We ran r²SCAN+U on B₂MnO₄ (Pc) and found that its largest atomic magnetic moment is 4.14 μB, its μ_0M_s is 0.00 T and its energetic preference for ferromagnetism over the lowest-lying alternative ordering is -14.5 meV per magnetic atom.

When Ge₄Rh₄U₃ (Immm) is calculated with r²SCAN, the average volume per atom is 19 A^3/atom.

When Fe₅Li₂S₈ (P1) is calculated with r²SCAN, the formation energy per atom is -0.7 eV per atom.

When CuFeS₂ (P1) is calculated with r²SCAN, the average volume per atom is 18 A^3/atom. Measurements on CuFeS2 (I-42d) find a volume of 18.22 Å³/atom (diffraction).

We ran r²SCAN on Ag₃Mg₂Y (P-3m1) and found that its average volume per atom is 20 A^3/atom.

When K2S3 (Cmc21) is calculated with r²SCAN, the volumetric mass density is 2.12 g/cm3, the decomposition energy ΔE_d (compound minus competing phases) is -24 meV atom⁻¹ and the cohesive energy (E_coh) is 3.07 eV per atom. Experimentally, K2S3 (Cmc21) has a density of 2.1 g/cm³.

When AgBi₂Cs₄Rb (R-3m) is calculated with r²SCAN+rVV10, the theoretical smallest direct band-gap energy E_g,dir is 1.08 eV.

When Be₃Ge₄Li₈O₁₅ (Cmc2₁) is calculated with r²SCANh, the net magnetic moment μ is 0.0 μB per atom.

When CuCl2 (P21/c) is calculated with r²SCAN, the theoretical smallest direct band-gap energy E_g,dir is 0.84 eV.

We ran the Bethe-Salpeter equation (on r²SCAN's bands) on LuMg₂O₆Ta (R3) and found that its E_b^BSE (lowest singlet exciton) is 1.295 eV, its first bright exciton energy above S_1 is 0.000 meV, its total oscillator strength of the lowest bright exciton is 0.22 per nm³, its oscillator strength of the first bright exciton along its strongest polarization direction is 0.7 per nm³ and its singlet–triplet exchange splitting of the lowest exciton is 234.1 meV.

We ran GGA-PBE on Cl₆Cs₂GdNa (Fm-3m) and found that its average volume per atom is 33 A^3/atom.

When F₄LiTi (I4₁md) is calculated with HSE, the theoretical E_gap is 3.0 eV.

We ran r²SCAN on La₂P₂Y (I4/mmm) and found that its net magnetic moment μ is 0.0 μB per atom.

We ran r²SCAN on Eu₂GaSi₃ (P-3m1) and found that its shear elastic modulus is 47 GPa and its Young's modulus is 113 GPa.

When Bi₂La₆Os (P-62m) is calculated with r²SCAN+rVV10, the net magnetic moment μ is 0.4 μB per atom.

We ran r²SCAN+U+V (U and V by linear response) on Cl₂Mn (P-1) (element: Mn) and found that its largest magnetic moment on any atom calculated with r2SCAN+U+V is 4.59 μB.